CuC10N2H8Br4 (P-1): theory against experiment

### Volume
| source | value | notes |
|---|---|---|
| r2SCAN+rVV10 | 13.51 Å³/atom | calculated |
| experiment | 13.83 Å³/atom | 85 K, diffraction |